{"formula": "SnGeSe2", "sg": "Pmn21", "case": "+1.6% biaxial strain in the (010) plane", "xc": "GW (G0W0 from PBE)", "calculated band gap [eV]": 0.89}
{"formula": "SnGeS₂", "sg": "Cmc2₁", "xc": "rev-vdW-DF2", "formation energy [eV per atom]": -0.46}
{"formula": "MoS2", "case": "sheet, +1.5% biaxial strain in its plane", "xc": "LDA", "electron effective mass [electron masses]": 0.41}
{"formula": "TiBi2AlO6", "sg": "R-3", "case": "+2.4% biaxial strain in the (0001) plane", "xc": "PBEsol", "density of states within about 0.2 eV of the Fermi level [states/eV per atom]": 0.263, "energy relative to the unstrained cell [meV/atom]": 13.66, "mean in-plane stress, positive in tension [GPa]": 7.912}
{"formula": "SnGe7Si2", "sg": "R3m", "case": "+2% biaxial strain in the (0001) plane, other dimensions held", "xc": "optB88-vdW", "remark": "doubtful", "density of states within about 0.2 eV of the Fermi level [states/eV per atom]": 0.042}
{"formula": "CaMnSSe", "sg": "Cm", "case": "+1.6% uniaxial strain parallel to [100]", "xc": "AM05", "magnetic moment [μB per atom]": 0.00}
{"formula": "2H-WSe₂", "experimental value": "WSe2 (2H, P63/mmc): C33 52.1 GPa (few layers, 300 K, Raman spectroscopy with linear chain analysis), C44 18.6 GPa (few layers, 300 K, Raman spectroscopy with linear chain analysis)", "xc": "GFN1-xTB (tight binding)", "elastic constant C33 [GPa]": 77.24, "elastic constant C44 [GPa]": 17.53, "Poisson's ratio (Hill average)": 0.207}
{"formula": "fluorite-type CoSi₂", "case": "(001) in-plane biaxial strain of -1.5%", "xc": "PBEsol", "density of states within about 0.2 eV of the Fermi level [states/eV per atom]": 0.336, "mean Fermi velocity [10⁵ m/s]": 7.511, "energy relative to the unstrained cell [meV/atom]": 3.484}
{"formula": "ScInN₂", "sg": "R3̄m", "xc": "r²SCAN", "hole mass (harmonic mean over directions) [m_e]": 0.425}
{"formula": "Na2Se", "sg": "P63/mmc", "case": "on the lattice of Na2S", "xc": "PBE", "calculated smallest direct gap [eV]": 1.522}
{"formula": "GaS", "sg": "R3̄m", "case": "(0001) in-plane biaxial strain of -2.4%", "xc": "PBE+D3(BJ)", "strain normal to the (0001) plane [%]": 1.306}
{"formula": "MgSiN₂", "sg": "P3m1", "case": "under 12 GPa pressure", "experimental value": "MgSiN2 (Pna21) at ambient pressure: static permittivity 9.5 (powder)", "xc": "PBEsol", "static dielectric constant": 8.7}
{"formula": "CuGaTi₂O₆", "sg": "R3", "case": "+1.6% uniaxial strain parallel to [11̄00]", "xc": "PBE", "lattice constant c [Å]": 13.85, "density [g/cm³]": 5.124, "mean distance to the nearest neighbour [Å]": 1.916, "shortest distance from Ga to its first shell of neighbours [Å]": 1.960, "longest distance from Ga to its first shell of neighbours [Å]": 2.153, "mean transverse strain [%]": -0.533}
{"formula": "TaNbC₂", "sg": "P6̄m2", "xc": "PBEsol", "formation energy [eV per atom]": -0.23}
{"formula": "HfZr₂TiSe₈", "sg": "R3m", "case": "under 4 GPa pressure", "xc": "PBEsol", "volume [Å³ per atom]": 19.7}
{"formula": "Cd2In3GaO8", "sg": "R-3m", "case": "+1.6% biaxial strain in the (0001) plane", "xc": "HSE06@PBE", "calculated band gap [eV]": 2.21}
{"formula": "CsMn2P6O18", "sg": "P-1", "xc": "PBE+U", "lattice constant a [Å]": 5.312, "lattice constant b [Å]": 9.092, "lattice constant c [Å]": 9.280}
{"formula": "HfZrSn₂Se₈", "case": "ultrathin sheet", "xc": "PBE", "density of states within about 0.2 eV of the Fermi level [states/eV per atom]": 0.213}
{"formula": "Bi₄As", "sg": "I4/mmm", "xc": "AM05", "volume [Å³ per atom]": 28.4}
{"formula": "MgAl₂ZrO₆", "sg": "Imm2", "xc": "PW91", "remark": "doubtful: it includes the strain energy of another functional's geometry", "formation energy [eV per atom]": -3.01}
{"formula": "SnPbSSe", "sg": "Pm", "case": "-2.25% uniaxial strain parallel to [010]", "xc": "LDA", "remark": "doubtful: the gap is so narrow that the bands may be inverted", "electron effective mass [electron masses]": 0.13}
{"formula": "SnSb", "sg": "P4/mmm", "case": "+1.5% axial strain along [110] at fixed cross-section", "xc": "PBE", "remark": "without LO-TO splitting", "highest zone-center phonon [cm⁻¹]": 104}
{"formula": "Pd₃Co₃GeSi₂", "sg": "P6̄", "xc": "r2SCAN+rVV10", "magnetic moment [μB per atom]": 0.39}
{"formula": "Fe₇Co₆Ni", "sg": "P2/m", "case": "(001) in-plane biaxial strain of +0.5%", "xc": "PBE", "lattice constant a [Å]": 6.374, "lattice constant b [Å]": 2.883, "lattice constant c [Å]": 8.913, "density [g/cm³]": 8.221, "mean distance to the nearest neighbour [Å]": 2.460, "shortest distance from Co to its first shell of neighbours [Å]": 2.456}